Simulation summary

Formula; Space group; System; Functional; Remark; Mean atomic volume [Å³/atom]; measured
Ca2Ge; Fm-3m, cubic; +4.5% isotropic strain within the (001) plane; PET-OMat-S (machine-learned potential); -; 33.7; unstrained Ca2Ge (P63mc): volume 31.39 Å³/atom (diffraction)
Ni3Fe6BaAs5; P63/mmc, hexagonal; -; GGA-PBE; -; 15.2; -
Ti3NbO8; C2/m, monoclinic; -1.2% isotropic strain within the (100) plane; r²SCAN; -; 10.7; -
monoclinic GaAlO3; C2/m; -; MACE-MPA-0+D3(BJ) (machine-learned potential); -; 10.2; -
TiHfPb2O6; Pmm2, orthorhombic; +0.8% isotropic strain within the (001) plane; PET-MAD-S 1.6+D3(BJ) (machine-learned potential); -; 13.5; -
WHfO5; Pm, monoclinic; +3% isotropic strain within the (100) plane; GGA-PBE; -; 14.6; -
TaAl5; P-3m1; -; EAM (force field); doubtful: it relaxed to a cell whose proportions differ from the given one's by over 8%; 17.2; -
Zn4As2S; P3m1; -; GGA-PBEsol; -; 22.6; -
WMoS2Se2; P3m1; -; GFN1-xTB (tight binding); -; 18.3; -
1T-Sc2CCl2; -; -; DFT-LDA; -; 16.9; -
PtSi; P213, cubic; -; SevenNet-l3i5 (machine-learned potential); -; 14.8; PtSi (Pnma): volume 14.79 Å³/atom (diffraction)
CrTiC2; R-3m, rhombohedral; +0.8% isotropic strain within the (11-20) plane; GGA-PBEsol; -; 9.0; -